DFT results

| Crystal | Symmetry | measured | Method | Remark | Formation energy [eV/atom] |
|---|---|---|---|---|---|
| CaCu5-type SrCu5 | - | - | PET-OMAD-S (machine-learned potential) | - | -0.04 |
| nickel antimonide NiSb | Fm-3m, No. 225 | NiSb (P63/mmc): formation enthalpy -20 kcal/mol, or -0.434 eV/atom (298 K) | MACE-MPA-0 (machine-learned potential) | - | 0.01 |
| TiPb2TaO6 | Fm-3m | - | SevenNet-0 (machine-learned potential) | - | -2.24 |
| Mg3S2Se | I-4m2 | - | PET-MAD-S 1.6 (machine-learned potential) | - | -1.60 |
| silver gallium telluride AgGaTe2 | I4/mcm, No. 140 | AgGaTe2 (I-42d): formation enthalpy -119.6 kJ/mol (298 K, EMF) | LDA | doubtful: it includes the strain energy of another functional's geometry | 0.07 |
| intermetallic Co2PdNi | P-6m2, No. 187 | - | MACE-MPA-0 (machine-learned potential) | - | 0.10 |
| B2 PbTe | - | PbTe (Fm-3m): formation enthalpy -70.6 kJ/mol (at 298 K) | WC | - | -0.18 |
| Ga4TeSe2S | R3m, No. 160 | - | PBE+D3(BJ) | - | -0.50 |
| HgSiN2 | P-6m2, No. 187 | - | LAK | doubtful: it includes the strain energy of another functional's geometry | 1.46 |
| Al4TeSe2S | P3m1, No. 156 | - | LDA | doubtful: it includes the strain energy of another functional's geometry | -0.62 |
| lithium barium vanadium fluoride LiBaVF6 | P-31c, No. 163 | - | PBE+U | - | -3.59 |
| CuAu-ordered Ga0.5Al0.5N | - | - | LDA | - | -1.19 |
| ZrSi3C2Ge2 | P3m1, No. 156 | - | TPSS | doubtful: it includes the strain energy of another functional's geometry | 0.01 |
| CrZn3As2Cl2 | Cmm2, No. 35 | - | MACE-MPA-0 (machine-learned potential) | - | -0.38 |
| InBNSb | Cm | - | PBE | - | 0.41 |
| Ru3Te5Se | Cm, No. 8 | - | PBE | - | -0.21 |
| intermetallic AuCuIn2 | P-3m1, No. 164 | - | MS2 | doubtful: it includes the strain energy of another functional's geometry | -0.12 |
| TiPtS2Se2 | P2/m, No. 10 | - | rev-vdW-DF2 | doubtful: it includes the strain energy of another functional's geometry | -0.79 |
| In3P2Sb | Imm2, No. 44 | - | PBE+D3(BJ) | - | -0.13 |
| yttrium scandium indium nitride Y6ScInN8 | C2/m, No. 12 | - | PBEsol | doubtful: it includes the strain energy of another functional's geometry | -1.62 |
| magnesium tin oxide MgSn3O4 | P4mm, No. 99 | - | rev-vdW-DF2 | - | -1.69 |
| CsLiNb2O6 | R3m | - | PBE | - | -2.38 |
| silver bismuth oxide AgBiO2 | P4mm, No. 99 | - | PBE | doubtful: it includes the strain energy of another functional's geometry | -0.52 |
| yttrium magnesium silicide YMg3Si2 | P6/mmm, No. 191 | - | PET-OMat-S (machine-learned potential) | - | -0.12 |